Simulation summary

PBE predicts that orthorhombic AuIn3Ni2 in Cmmm, orthorhombic (+2% [010] uniaxial strain) has a longest distance from Au to its first shell of neighbours of 2.879 Å and a mean transverse strain of -0.589 %.
PBE gives SnWO5 in Pmn21 (+2.4% uniaxial strain along [001], other dimensions held) a hole mass (harmonic mean over directions) of 2.332 m_e, an energy relative to the unstrained cell of 4.303 meV/atom and a uniaxial stress, positive in tension of 4.147 GPa.
PBE predicts that CaCu5-type Co5Y (biaxially strained by -1.5% in the (10-10) plane, cell otherwise fixed) has a theoretical band gap of 0.00 eV.
MACE-MPA-0 (machine-learned potential) predicts that rhombohedral AgHO6P2 in R32, rhombohedral (remark: without LO-TO splitting) has a highest zone-center phonon frequency of 1187 cm⁻¹.
PBEsol predicts that monoclinic CdGe4Ni3O8 in Pm, monoclinic (remark: not the ground state) has a density of states within about 0.4 eV of the Fermi level of 0.365 states/eV per atom, a spin polarisation near the Fermi level of -63.78 % and a largest spin moment on one atom of 1.542 μB.
PBE predicts that monoclinic As4MoNb in Cm, monoclinic (+2.4% strain along [010], no Poisson relaxation) has a density of states within about 0.2 eV of the Fermi level of 0.507 states/eV per atom, an energy relative to the unstrained cell of 5.764 meV/atom and a uniaxial stress, positive in tension of 4.270 GPa.
optB88-vdW gives orthorhombic Ru3Si3Ta2V in Amm2, orthorhombic a density of states within about 0.2 eV of the Fermi level of 0.758 states/eV per atom, a spin polarisation near the Fermi level of 2.27 % and a largest spin moment on one atom of 0.332 μB.
HSE06 gives a free-standing 2D crystal of ClH3O a theoretical band gap of 7.18 eV.
HSEsol predicts that rhombohedral Cd4Se4TeZn in R3m, rhombohedral (+1% [0001] uniaxial strain) has a theoretical smallest direct gap of 0.562 eV.
PBEsol gives lisitsynite (BKO6Si2) (+3% strain along [001], no Poisson relaxation) a mean electron effective mass of 0.52 electron masses.
r²SCAN predicts that orthorhombic lead zirconium oxide in Cmcm, orthorhombic (+2.4% [100] uniaxial strain) has a volume of 14.4 Å³ per atom. When unstrained PbZrO3 (Pbam) is measured, the volume is 14.25 Å³/atom (300 K, diffraction).
PBE+U gives monoclinic Co2Cu3Li8O10 in Cm, monoclinic a volume of 10.2 Å³ per atom.
rev-vdW-DF2 gives α-GeTe in R3m (remark: without LO-TO splitting) a highest zone-center phonon frequency of 133 cm⁻¹. Experiment gives GeTe (R3m) a highest zone-centre phonon of 122 cm⁻¹ (rhombohedral, A1 mode, Raman).
PET-MAD-S 1.6 (machine-learned potential) gives trigonal MoN2Zr in P-3m1, trigonal (+1.5% isotropic strain within the (11-20) plane) a volume of 11.5 Å³ per atom.
PET-OMat-S (machine-learned potential) predicts that hexagonal Ag4Ge2Zr3 in P-62m, hexagonal (-3% isotropic strain within the (0001) plane) has a volume of 18.5 Å³ per atom.
r²SCAN gives tetragonal hafnium dioxide (+1.6% [100] uniaxial strain) a lowest optical phonon at the zone centre (negative if imaginary) of -67.34 cm⁻¹, a mean electronic relative permittivity of 4.731 and a long-wavelength refractive index (mean over directions) of 2.175. Experiment gives unstrained HfO2 (phase not stated) an electronic permittivity of 4 (from refractive index squared) and a refractive index of 1.95 (infrared).
MACE-MPA-0 (machine-learned potential) predicts that orthorhombic HfSi4Ti3 in Pmn2_1, orthorhombic (Pmn21 site ordering, fraction of unlike pairs = 20%) has an energy relative to the P21/m order with 30% unlike pairs of -9.368 meV/atom.
GFN1-xTB (tight binding) gives trigonal Al3As2P in P3m1, trigonal a lowest optical phonon at the zone centre (negative if imaginary) of 36.93 cm⁻¹.
PET-OMat-S (machine-learned potential) predicts that cubic perovskite rubidium calcium trifluoride has a longitudinal speed of sound in a polycrystal of 5.005 km/s, a transverse speed of sound in a polycrystal of 2.814 km/s and an elastic Debye temperature of 352.9 K. Experiment gives it a longitudinal speed of sound of 5.028 km/s (perovskite, 298 K, Hill average of measured single-crystal constants, ultrasonic pulse), a transverse speed of sound of 2.821 km/s (cubic perovskite, 298 K, isotropic Hill average of measured single-crystal elastic constants, ultrasonic pulse) and a Debye temperature of 358.7 K (perovskite, 298 K, from elastic constants, Hill average of measured single-crystal constants, ultrasonic pulse).
LDA predicts that InBNP in P-6m2 has a volume of 16.7 Å³ per atom.
r²SCAN predicts that Co2NiCu in Imm2 (+2.4% shear strain between [100] and [010]) has a net magnetic moment of 1.06 μB per atom.
PET-MAD-S 1.6 (machine-learned potential) gives rhombohedral GaInO3 in R-3, rhombohedral (+1.2% isotropic strain within the (0001) plane) an energy relative to the unstrained cell of 3.906 meV/atom and a mean in-plane stress, positive in tension of 4.620 GPa.
PBE predicts that tetragonal Mg5S2SeTe2 in I-4m2, tetragonal has a static dielectric constant of 7.7.
MACE-MPA-0 (machine-learned potential) gives GeO2 in Fm-3m an energy relative to the Fd-3m structure of 462.9 meV/atom.